## L12 Ag3Au (Pm-3m)
EAM (force field) results
Hill shear modulus: 34.33 GPa
VRH-averaged elastic modulus E: 93.51 GPa
highest Gamma-point phonon wavenumber of the calculated cell: 171.9 cm⁻¹
mixing enthalpy (reference states: Ag and Au, both in space group Fm-3m): 10.36 meV/atom
VRH Poisson's ratio: 0.362
longitudinal sound speed in the polycrystalline material: 3.514 km/s

## tetragonal HfO<sub>2</sub> (P4<sub>2</sub>/nmc, #137), (100) facet, 3.6 Å film
vdW-DF-cx results
electron affinity χ: 2.26 eV
experiment: HfO2 (phase not stated): electron affinity 2.5 eV

## cubic GaMo<sub>4</sub>S<sub>8</sub>, (001) facet, 4.9 Å film
GGA-PBE results
magnetization M: 0.07 μB/atom

## alpha-cristobalite GeO<sub>2</sub> (P4<sub>1</sub>2<sub>1</sub>2, #92)
GGA-PBEsol results
compression modulus: 18 GPa
experiment: GeO2 (rutile structure, P42/mnm): bulk modulus 257.6 GPa (298 K, adiabatic)

## ZrSn2S6, sheet
PET-MAD-S 1.6+D3(BJ) (machine-learned potential) results
average in-plane Young's modulus of the sheet: 63.48 N/m

## orthorhombic Sb<sub>2</sub>Te<sub>3</sub> (Pnma, #62), neutral Te vacancy (site 2 of 3), 40-atom cell, Sb-rich
LDA results
remark: doubtful: it includes the strain energy of another functional's geometry
defect formation energy: 1.35 eV

## LiGdAg2 (P4/mmm)
WC results
remark: doubtful: it includes the strain energy of another functional's geometry
GdAg–LiAg mixing energy (Pm-3m endmembers as reference): 106.5 meV/atom

## SnSi3 (P1)
GGA-PBEsol results
ΔE<sub>f</sub>: 0.18 eV per atom

## orthorhombic Sn<sub>3</sub>MgO<sub>4</sub> (Pmm2, #25), nanosheet, 1 layer
LDA results
cleavage energy E<sub>cl</sub>: 0.43 J/m²

## monoclinic In<sub>2</sub>SeS (Cm, #8), nanosheet, 1 layer
PBE+D3(BJ) results
remark: doubtful
ionization energy: 5.66 eV

## orthorhombic WTaO<sub>4</sub> (Cmmm, #65)
GGA-PBE results
ΔE<sub>f</sub>: -2.17 eV per atom

## CaF2-type Al<sub>2</sub>Pt, (110) facet, 16.8 Å film
GGA-PBE results
DOS within ~0.2 eV of E<sub>F</sub>: 0.460 states/eV per atom

## trigonal AlScYN<sub>3</sub> (P3m1, #156), N-site C (next to 3 Al and 3 Sc), 1 in 12
GGA-PBEsol results
computed E<sub>gap</sub> (HOMO-LUMO): 0.000 eV

## P, substitutional Zn in a sheet, 1 in 32
r²SCAN results
ΔE<sub>sub</sub>: 1.15 eV

## chalcopyrite CuInSe2 (I-42d), (110) surface, 4.2 Å film
PET-OMat-S+D3(BJ) (machine-learned potential) results
surface energy γ: 0.50 J/m²

## orthorhombic Ta<sub>3</sub>SbO<sub>8</sub>F<sub>4</sub> (Fmmm, #69)
SevenNet-0 (machine-learned potential) results
highest Gamma-point phonon wavenumber of the calculated cell: 968.6 cm⁻¹

## ThPb (R-3m), (11-20) surface, 5.2 Å film
r2SCAN+SOC results
WF: 3.28 eV

## rhombohedral Pb<sub>2</sub>SSe (R-3m, #166), (11-20) facet, 4.2 Å film
GGA-PBEsol results
computed E<sub>gap</sub>: 1.64 eV
experiment: bulk PbS0.5Se0.5 (alloy, Fm-3m): band gap 0.33 eV (300 K)

## tetragonal Al<sub>4</sub>CuRu (I422, #97), (100) facet, 12.0 Å film
GGA-PBE results
mean distance to the closest neighbouring atom: 2.517 Å
extent of the slab's atomic coordinates along the surface normal: 10.29 Å
shortest nearest-neighbor distance: 2.458 Å

## tetragonal SnGeO<sub>4</sub> (P-42<sub>1</sub>m, #113), (001) facet, 18.3 Å film
HSE06 results
computed E<sub>gap</sub>: 1.76 eV

## Ta3Ge4Si2 (C222), (001) surface, 20.0 Å film
r²SCAN results
remark: doubtful: it includes the strain energy of another functional's geometry
surface energy γ: 1.84 J/m²

## wurtzite GaN (P63mc), (10-10) surface, 8.3 Å film
HSE06@PBE results
computed E<sub>gap</sub>: 2.86 eV
experiment: bulk GaN (wurtzite, P63mc): band gap 3.39 eV (298 K)

## orthorhombic tridymite (SiO<sub>2</sub>) (C222<sub>1</sub>, #20), (110) facet, 13.1 Å film
GGA-PBEsol results
mean distance to the closest neighbouring atom: 1.586 Å
extent of the slab's atomic coordinates along the surface normal: 11.60 Å
shortest nearest-neighbor distance: 1.531 Å

## monoclinic Al<sub>2</sub>In<sub>3</sub>P<sub>3</sub>As<sub>2</sub> (Cm, #8)
GGA-PBEsol results
hole effective mass (harmonic mean over directions): 0.179 m₀